Computed values

crystal; space group; case; method; remark; result; measured
ScFrSe2; P6_3/mmc; -; hybrid DFT (HSE06); -; "theoretical minimum direct band gap 2.638 eV; Voigt–Reuss–Hill shear modulus 24.66 GPa; isotropic Young's modulus in the Voigt–Reuss–Hill (VRH) scheme 61.64 GPa; stiffness matrix element C11 72.20 GPa; stiffness matrix element C12 24.96 GPa; stiffness matrix element C13 21.97 GPa"; -
B6O; R-3m; -; optPBE-vdW; -; average volume per atom 7.4 Å³/atom; volume = 7.37 Å³/atom (diffraction)
Rh2TiSi; Fmmm; -; LDA (VWN); -; mean density of states in a window of roughly ±0.4 eV centred on EF 0.575 states/eV per atom; -
Cs2MoOBr5; I4mm; -1.5% biaxial strain in the (001) plane; hybrid DFT (HSE06); without LO-TO splitting; top zone-centre optical mode 1019 cm^-1; -